compound  space group  case  method  remark  volume [Å³/atom]  measured
Cs2AgBiBr6  Fm-3m  -  HSE06  -  37.2  -
InB6P7  Imm2  -  HSE06  -  13.1  -
NaMgSb  F-43m  -  PBEsol  -  27.6  NaMgSb (P4/nmm): volume = 27.57 Å³/atom (diffraction)
SrCaAuAs  F-43m  -  MACE-MPA-0 (machine-learned potential)  -  26.2  -
CaC2-type BaO2  -  [001] axis strained uniaxially by -0.75%  r²SCAN+D3(BJ)-ATM  -  16.4  unstrained BaO2 (I4/mmm): volume = 16.33 Å³/atom (diffraction)
AlGa3GeO8  Cm  -  PBEsol  -  10.6  -
RaPbSe2  R-3m  -  PET-MAD-S 1.6 (machine-learned potential)  -  34.8  -
TaZnGe2  P4/nmm  -  HSE06  -  16.1  -
ordered MnFe2Al1.5In1.5  I4/mmm  -  MACE-MPA-0 (machine-learned potential)  -  14.7  -
SrMg2Bi2  I4/mmm  -1% biaxial strain in the (001) plane  PBEsol+D3  -  29.5  -
Pb2SnSe2Te  P3m1  -  r2SCAN  -  30.6  -
MgPbS2  C2/m  -  PET-OMAD-S (machine-learned potential)  -  21.6  -
TaAgPtZn  I-4m2  -  vdW-DF  -  16.9  -
Cs2NaLiS2  P-4m2  -  vdW-DF-cx  -  27.6  -
LiCuH  P4/mmm  -  PET-OMat-S (machine-learned potential)  doubtful: it relaxed to a cell whose proportions differ from the given one's by over 8%  9.2  -
BeMgCd2Se4  P-42m  -  r²SCAN-L  -  24.9  -
Sr4Ga2Al  R-3m  -  SevenNet-0 (machine-learned potential)  -  34.6  -
Cu5Ga  Cmmm  biaxial ε_∥ = +2%, (001) plane  r2SCAN  -  12.1  -
ScAgHfS4  Imma  -  r2SCAN  -  21.9  -
cinnabar-phase CdTe  -  [1-100] axis strained uniaxially by -0.5%  Stillinger-Weber (force field)  -  32.4  unstrained CdTe (F-43m): volume = 34.01 Å³/atom (diffraction)
AgAuBr2Cl2  P-1  biaxial ε_∥ = -1.5%, (001) plane  rVV10  -  25.9  -
ordered Hg0.5Cd0.5S0.5Se0.5  R3m  -  PET-MAD-S 1.6 (machine-learned potential)  -  27.5  -
Rb2BiSbO4  C2  [100] axis strained uniaxially by +3%  optPBE-vdW  -  21.8  -
Ga2AlBP4  R3m  -  PBEsol  -  18.0  -